Calculated properties

Task: estimate the vdW-DF2 result for Co3O4 in Fd-3m (remark: without LO-TO splitting).
Answer: highest zone-center phonon 602 cm-1
When Co3O4 (Fd-3m) is measured, the highest zone-centre phonon is 688 cm⁻¹ (cubic spinel, powder, Raman spectroscopy).

Q: What does revPBE+D3 give for cubic Laves phase Pt₂Tm?
A: The volume is 18 Å³/atom.
Experiment gives it a volume of 17.97 Å³/atom (diffraction).

Task: estimate the PBE0 result for ThBa₃Se₇ in Imm2.
Answer: volume 32 Å³/atom

Q: What does optB86b-vdW give for Ba3InS4Cl in I4/mcm?
A: The volume is 28 Å³/atom.
As measured, Ba3InS4Cl (I4/mcm) has a volume of 27.93 Å³/atom (296 K, diffraction).